| compound | space group | functional | atomic volume [Å^3/atom] | experiment |
|---|---|---|---|---|
| anti-Ruddlesden-Popper Sr₄P₂O | I4/mmm | DFT-r2SCAN | 26.4 | - |
| CsIrPtSi₂ | I-4m2 | DFT-r2SCAN | 24.4 | - |
| rhodonite (manganese metasilicate) | - | r2SCAN+U | 11.7 | volume 11.50 Å³/atom (diffraction) |
| Zr₃Ru₂Pb₂ | I4/mmm | DFT-PBEsol | 20.9 | - |